Q: What does PBE+D3 give for IrSi3 (P63mc, hexagonal)?
A: The mean atomic volume is 15 Å³/atom.
In experiments on it, the volume is 13.57 Å³/atom (diffraction).

Q: What does r2SCANh give for CaCu5-type LaNi5 (P6/mmm, hexagonal)?
A: The mean atomic volume is 14 Å³/atom.
Experimentally, it has a volume of 14.42 Å³/atom (diffraction).

Q: What does PBE give for Al2Li3 (R-3m, rhombohedral)?
A: The mean atomic volume is 16 Å³/atom.

Task: estimate the BLYP result for Cs2Se8Sn3Zn (P212121, orthorhombic) (remark: it relaxed far from the starting structure).
Answer: mean atomic volume 42 Å³/atom
When Cs2Se8Sn3Zn (P212121) is measured, the volume is 32.44 Å³/atom (293 K, diffraction).

Q: What does r2SCAN+D3 give for Br3In (C2/m, monoclinic)?
A: The mean atomic volume is 31 Å³/atom.
When it is measured, the volume is 30.33 Å³/atom (diffraction).

Q: What does B3LYP give for Ag2KS3Sb (P-1, triclinic)?
A: The mean atomic volume is 28 Å³/atom.
Experimentally, it has a volume of 24.70 Å³/atom (293 K, diffraction).

Task: estimate the MS2 result for monoclinic O2W.
Answer: mean atomic volume 11 Å³/atom
Experiment gives it a volume of 11.09 Å³/atom (diffraction).

Task: estimate the PBEsol result for fluorite CdF2 (Fm-3m).
Answer: mean atomic volume 13 Å³/atom
Experiment gives it a volume of 13.03 Å³/atom (diffraction).

Task: estimate the HSEsol result for Li2ZnSnSe4 (Pc).
Answer: mean atomic volume 24 Å³/atom
In experiments on it, the volume is 24.45 Å³/atom (296 K, diffraction).

Q: What does vdW-DF-cx give for Mn2Nb (P63/mmc, hexagonal)?
A: The mean atomic volume is 13 Å³/atom.

Q: What does HSE06 give for GdRh2 (Fd-3m, cubic)?
A: The mean atomic volume is 18 Å³/atom.

Q: What does SCAN give for Cl5KPb2 (P21/c, monoclinic) (remark: it relaxed far from the starting structure)?
A: The mean atomic volume is 27 Å³/atom.
In experiments on it, the volume is 27.44 Å³/atom (diffraction).

Q: What does HSE06+D3 give for half-Heusler CoSbZr?
A: The mean atomic volume is 17 Å³/atom.

Task: estimate the B3LYP result for SrAuSi3 (I4mm).
Answer: mean atomic volume 20 Å³/atom

Task: estimate the AM05 result for WCl4 (C2/m).
Answer: mean atomic volume 50 Å³/atom

Q: What does r2SCAN+rVV10 give for tetragonal Br5CsPb2 (I4/mcm, tetragonal)?
A: The mean atomic volume is 33 Å³/atom.

Task: estimate the BLYP result for potassium blue bronze (K3Mo10O30).
Answer: mean atomic volume 16 Å³/atom
When it is measured, the volume is 14.08 Å³/atom (diffraction).

Q: What does BLYP give for alpha-MnAs (P63/mmc)?
A: The mean atomic volume is 17 Å³/atom.
As measured, MnAs (Pnma) has a volume of 16.73 Å³/atom (diffraction).

Task: estimate the r2SCAN-L result for tetragonal STl (I4/mcm, tetragonal).
Answer: mean atomic volume 27 Å³/atom
Experiment gives STl (I4/mcm) a volume of 25.76 Å³/atom (diffraction).

Q: What does revPBE+D3 give for MnO3Si clinopyroxene (remark: D3 may have made this false)?
A: The mean atomic volume is 11 Å³/atom.
In experiments on it, the volume is 11.39 Å³/atom (diffraction).

Q: What does r2SCAN+D3 give for rock-salt AgCl (Fm-3m, cubic)?
A: The mean atomic volume is 21 Å³/atom.
Experimentally, it has a volume of 21.33 Å³/atom (diffraction).

Task: estimate the optB86b-vdW result for Ag2KS4Sb (I-42m, tetragonal).
Answer: mean atomic volume 25 Å³/atom
Experiment gives it a volume of 25.01 Å³/atom (diffraction).

Q: What does PBE+D3 give for K2ReH9 (P-62m)?
A: The mean atomic volume is 12 Å³/atom.
In the lab, it shows a volume of 12.23 Å³/atom (diffraction).

Task: estimate the rVV10 result for tetragonal CsAuBr3 perovskite (I4/mmm).
Answer: mean atomic volume 34 Å³/atom